At the rSCAN level, Hf₂SnGeO₈ (space group Cmm2, no. 35) shows a theoretical minimum direct band gap of 3.219 eV.

According to PET-OMat-S (machine-learned potential), ReNiP (space group Pnma, no. 62) has a modulus of rigidity (Hill average) of 103.8 GPa, a polycrystalline Young's modulus (Hill) of 273.9 GPa, a Poisson's ratio (Voigt–Reuss–Hill average) of 0.320, a longitudinal sound velocity v_l (polycrystalline) of 5.573 km/s, a v_t (polycrystal) of 2.868 km/s and a θ_D^el of 416.4 K.

At the DFT-LDA level, LiGaMo₂O₈ (space group P1̄, no. 2) shows a theoretical E_g of 3.50 eV.

According to r²SCAN, NaCl-type HgTe (under 0.5 GPa pressure) has a theoretical E_g of 0.00 eV. In experiments on HgTe (F-43m) at ambient pressure, the band gap is 0.0 eV (300 K).

According to r²SCAN+rVV10, graphite (C) (space group P6₃/mmc, no. 194) (+3% biaxial strain parallel to (0001)) has a lattice parameter a of 2.529 Å, a unit cell dimension c of 6.707 Å, a crystallographic density D_x of 2.147 g cm⁻³, an average distance from each atom to its closest neighbor of 1.460 Å, a shortest C–neighbor distance in the first coordination shell of 1.460 Å and a longest C–X distance (X = first-shell neighbor) of 1.460 Å. In the lab, unstrained C (graphite (A9), P63/mmc) shows a = 2.461, c = 6.707 Å. In the lab, unstrained C (hexagonal diamond, P63/mmc) shows a density of 3.51 g/cm³ (theoretical density).

According to GGA-PBEsol, ScInAlGaN4 (space group Imma) has an electron band mass of 0.24 m₀.

At the r²SCAN level, SnC₂O₆ (space group C222, no. 21) (under 2.5 GPa pressure) shows a theoretical minimum direct band gap of 2.434 eV.

According to r²SCAN, CeNiSn (space group P6₃/mmc, no. 194) (under 1.5 GPa pressure) has a lattice parameter a of 4.438 Å, a unit cell dimension c of 7.598 Å, a crystallographic density D_x of 8.137 g cm⁻³, an average distance from each atom to its closest neighbor of 2.771 Å, a shortest Sn–neighbor distance in the first coordination shell of 2.562 Å and a longest Sn–X distance (X = first-shell neighbor) of 2.562 Å.

At the GGA-PBE level, YRe2SiC (space group Cmcm) (-2% biaxial strain in the (001) plane) (remark: doubtful) shows an energy difference ΔE with respect to the unstrained lattice of 14.78 meV per atom.

At the CHGNet 0.3.0 (machine-learned potential) level, LaCoO₃ (space group Imma, no. 74) (-4.5% (010) biaxial strain, out-of-plane dimension fixed) shows an energy difference ΔE with respect to the unstrained lattice of 33.85 meV per atom and an average in-plane stress (tensile positive) of -13.33 GPa.

At the GFN1-xTB (tight binding) level, Al₅PAs₃Sb (space group Imm2, no. 44) (-1.2% biaxial strain parallel to (001)) shows an energy difference ΔE with respect to the unstrained lattice of 1.684 meV per atom and an average in-plane stress (tensile positive) of -1.028 GPa.

At the DFT-LDA level, VMoO₅ (space group P4/n, no. 85) ([001]–[110] shear strain: +2.4%) shows a N(E) within ~0.4 eV of E_F of 0.234 states/eV per atom, a spin polarisation near the Fermi level of 24.83 % and a largest on-site spin moment of 0.602 μ_B. In experiments on unstrained VMoO5 (P4/n), the ordered moment is 0.41 μB (for V, 2 K, neutron powder diffraction).

At the PBE0 level, Hf₂PdPtGeSi (space group Pmm2, no. 25) shows a theoretical E_g of 1.63 eV.

According to GGA-PBEsol, a two-dimensional structure of MoO₂ has a VBM depth below vacuum of 6.68 eV.

At the DFT-LDA level, NaBiTi₂O₆ (space group C2/m, no. 12) (remark: doubtful) shows an electron band mass of 1.58 m₀.

According to DFT-LDA, ordered Ge₀.₅Si₀.₅O₂ (space group C222₁, no. 20) (-1% biaxial strain parallel to (010)) has an average volume per atom of 13.0 Å³/atom.

At the r²SCAN level, CsKPtCl3Br3 (space group R3m) shows a modulus of rigidity (Hill average) of 7.30 GPa, a polycrystalline Young's modulus (Hill) of 18.31 GPa, an elastic stiffness c11 of 22.87 GPa, an elastic stiffness c12 of 7.60 GPa and an elastic stiffness c13 of 6.30 GPa.

At the MACE-MPA-0 (machine-learned potential) level, HfSnS₄ (space group Imma, no. 74) shows an average volume per atom of 23.9 Å³/atom.

At the GLLB-SC level, Li₄SiGeO₆ (space group Cm, no. 8) (uniaxial strain ∥ [001]: +1.2%) (remark: doubtful: the differences between the cells may be largely numerical noise or rounding) shows an orientationally averaged effective hole mass (harmonic average) of 3.140 m₀.

At the GGA-PBE level, fcc Ni (↑↓↑↓ spin stacking of (001) planes) shows a largest on-site spin moment of 0.143 μ_B and a total energy relative to the FM-initialised calculation of 56.20 meV per Ni atom. Measurements on Ni (fcc, Fm-3m) find an ordered moment of 0.6 μB (for Ni, 0 K, neutron diffraction).

At the vdW-DF-C09 level, LiFeAs₂O₇ (space group C2, no. 5) (using the LiScAs₂O₇ cell parameters) shows a theoretical E_g of 0.61 eV.

At the GGA-PBEsol level, rock-salt SnSb (space group Fm-3m) shows an average volume per atom of 28.2 Å³/atom. In the lab, it shows a volume of 28.79 Å³/atom (diffraction).

At the optB88-vdW level, Al₄N₃P (space group P4̄3m, no. 215) (remark: without LO-TO splitting) shows a highest-frequency Γ mode without LO–TO splitting of 579 cm^-1.

According to SevenNet-l3i5 (machine-learned potential), Li₃Ag₃H₅Br (space group P3m1, no. 156) (remark: doubtful: it relaxed to a cell whose proportions differ from the given one's by over 8%) has a lowest zone-center optical phonon frequency (negative if imaginary) of -305.4 cm^-1.

At the r²SCAN level, ThCu₂H₂ (space group P6/mmm, no. 191) shows a ΔE_f of -0.28 eV/atom.

At the GGA-PBEsol level, Hf₂MoTiO₈ (space group Pm, no. 6) (remark: not the ground state) shows a largest on-site spin moment of 1.000 μ_B.

According to GGA-PBE, Li₂CdSiO₄ (space group C222₁, no. 20) (remark: doubtful) has an orientationally averaged effective hole mass (harmonic average) of 2.735 m₀.

According to PW91, ZrTiGe2Si2 (space group F222) has a theoretical E_g of 0.00 eV.

At the WC level, WTi₂SiO₈ (space group Pm, no. 6) (using the WHf₂SiO₈ cell parameters) shows a N(E) within ~0.4 eV of E_F of 0.433 states/eV per atom.

At the PBE+D3(BJ) level, NbSnS₃Se (space group P3m1, no. 156) shows a crystallographic density D_x of 5.218 g cm⁻³, an average distance from each atom to its closest neighbor of 2.562 Å, a lattice parameter a of 3.464 Å, a unit cell dimension c of 11.84 Å and an average distance from the Sn site to its 6 nearest neighbors of 2.647 Å.

At the GGA-PBE level, Re₂SSe₂Te (space group P3m1, no. 156) (remark: doubtful: it includes the strain energy of another functional's geometry) shows a ΔE_f of 0.00 eV/atom.

According to DFT-LDA, BiAl3O6 (space group Pm) (remark: doubtful: it includes the strain energy of another functional's geometry) has a ΔE_f of -2.58 eV/atom.